DFT results

rhombohedral neodymium gallium borate (R3) / r2SCAN+rVV10 / mean atomic volume: 9.7 Å³ per atom [observed: NdGa3(BO3)4 (R32): volume 9.77 Å³/atom (diffraction)]